Calculated properties

| formula | symmetry | case | method | remark | result | lab value |
|---|---|---|---|---|---|---|
| SnTi2O6 | P-31m | - | PBEsol | - | V/N 10.7 Å^3/atom | - |
| AlGa5P2As4 | Pmm2 | Si_Ga (site 4 of 5), 1 in 10 | TPSS | doubtful: it includes the strain energy of another functional's geometry | substitution energy E_sub 1.42 eV | - |
| CuAu-ordered CuAlSe2 | P-4m2 | Pb substituting for Cu, 1 in 8 | rVV10 | - | substitution energy E_sub 1.48 eV | - |
| A15 tungsten | - | Lu_W (12-fold site), 1 in 32 | HSE06 | doubtful | substitution energy E_sub 3.21 eV | - |
| Mg2SrBa3Si4O14 | Cm | - | LMBJ | - | electron effective mass 0.60 mₑ | - |
| Ga3AlZnPd3Sr2 | Cm | - | r2SCAN | - | mass density 6.584 g/cm^3; avg. NN distance r_NN 2.706 angstrom; lattice parameter a 8.772 angstrom; unit-cell edge length b 8.822 angstrom; c-axis lattice parameter 11.27 angstrom; β (conventional cell) 112.9 deg | - |
| Fe2BiScO6 | Amm2 | - | LDA | not the ground state | theoretical width of the largest electronic gap close to E_F 0.337 eV; theoretical ε(lowest unoccupied) − ε(highest occupied) 0.337 eV | - |
| Mo6W3V2Nb | Cmmm | (010) face, 9.4 Å film | r2SCAN | - | avg. NN distance r_NN 2.575 angstrom; film thickness t from the outermost nuclear positions 7.778 angstrom; shortest nearest-neighbor distance 2.440 angstrom | - |
| O3-cobalt dioxide | - | - | rVV10 | - | net spin moment 0.30 μ_B/atom | - |
| Al5Cu2CoRu2 | P4mm | Ni_Co, 1 in 4 | r2SCAN | - | substitution energy E_sub -0.39 eV | - |
| Ga3AlN4 | Fmm2 | neutral O interstitial, 32-atom cell | r2SCAN | - | theoretical width of the largest electronic gap close to E_F 2.407 eV; theoretical ε(lowest unoccupied) − ε(highest occupied) 2.407 eV | Ga3AlN4 (alloy, P63mc): band gap 3.95 eV (film, 106 nm, 300 K, spectroscopic ellipsometry) |
| Sn5AuP4 | I4/mmm | (110) face, 11.1 Å film | PBEsol | - | theoretical electronic band gap 0.00 eV | - |
| Ag2NaCl3 | I4/mmm | (110) face, 11.0 Å film | r2SCAN+rVV10 | - | E_vac − E_VBM 5.68 eV | - |
| CuCNS | No. 186 | Cu-site B, substituted fraction x = 1/8 | PBEsol | doubtful: the moment doesn't fit the electron count, so bands are partly filled on this k-mesh | net spin magnetic moment per cell 0.935 μ_B; highest spin magnetic moment among all atomic sites 0.088 μ_B | - |
| AlRu2Nb | P4/mmm | (110) face, 8.7 Å film | r2SCAN | - | mean density of states in a window of roughly ±0.2 eV centred on E_F 0.495 states/eV per atom | - |
| SnGe6Si9 | Pm | neutral H interstitial, 32-atom cell | HSE06 | - | theoretical width of the largest electronic gap close to E_F 0.415 eV; theoretical ε(lowest unoccupied) − ε(highest occupied) 0.000 eV | - |
| Hf3Ge | P1 | - | HSE06 | - | mean density of states in a window of roughly ±0.4 eV centred on E_F 0.613 states/eV per atom | - |
| barium bismuthate | P-1 | - | OFR2 | doubtful: it includes the strain energy of another functional's geometry | ΔE_f -1.93 eV per atom | - |
| Sc2PdAg | Fm-3m | (110) surface, 7.0 Å film | rev-vdW-DF2 | doubtful: it includes the strain energy of another functional's geometry | γ_surf 1.32 J m-2 | - |
| LaAgAsF | - | (100) film, about 8 Å thick (on the ordered crystal's own axes) | PBEsol | - | work function Φ 3.69 eV | - |
| Sn2Ni3Au2 | R-3m | (0001) face, 13.5 Å film | HSE12s | - | theoretical electronic band gap 0.00 eV | - |
| orthorhombic MnNiGe | Pnma | (010) surface, 5.4 Å film | N12 | - | net spin moment 1.24 μ_B/atom | - |
| B2 NiMn | Pm-3m | Au substituting for Ni, 1 in 16 | r2SCAN | - | mean density of states in a window of roughly ±0.4 eV centred on E_F 0.504 states/eV per atom; spin polarization ratio near the Fermi energy -39.62 %; net spin magnetic moment per cell 76.03 μ_B; highest spin magnetic moment among all atomic sites 3.883 μ_B | - |
| Ga2PdPtTi2 | P-6m2 | Ge_Ga (next to 3 Pd, 2 Pt and 6 Ti), 1 in 12 | HSE06 | - | substitution energy E_sub 0.09 eV | - |
| Ni2Cu2Ca3As4 | P-3m1 | Hf_Ca (next to 6 As and 6 Cu), 1 in 9 | BEEF-vdW | - | mean density of states in a window of roughly ±0.4 eV centred on E_F 0.437 states/eV per atom | - |
| In5GaSe3S3 | P3m1 | - | r2SCAN+D3(BJ) | - | lattice parameter a 3.901 angstrom; c-axis lattice parameter 24.67 angstrom | - |
| lutetium orthovanadate | P2/c | (001) face, 10.1 Å film | PBEsol | - | γ_surf 0.59 J m-2 | - |
| La2RhAl4Ge2 | I4/mmm | (100) surface, 8.5 Å film | r2SCAN+SOC | - | mean density of states in a window of roughly ±0.2 eV centred on E_F 0.478 states/eV per atom | - |
| AlPd4YMg2 | R-3m | (11-20) face, 4.5 Å film | r2SCAN | - | mean density of states in a window of roughly ±0.2 eV centred on E_F 0.511 states/eV per atom | - |
| cubic zirconium monocarbide | - | Sc_Zr, 1 in 16 | OFR2 | - | mean density of states in a window of roughly ±0.4 eV centred on E_F 0.171 states/eV per atom | - |
| GaInPd2Ca | P4/nmm | (100) face, 8.7 Å film | MS-B86bl | - | mean density of states in a window of roughly ±0.2 eV centred on E_F 0.474 states/eV per atom | - |
| Al7P6As | R3m | neutral Al vacancy (site 6 of 7), 56-atom cell | r2SCAN | - | average displacement of first-nearest-neighbor atoms away from the defect site 0.067 angstrom; maximum host-atom displacement 0.079 angstrom | - |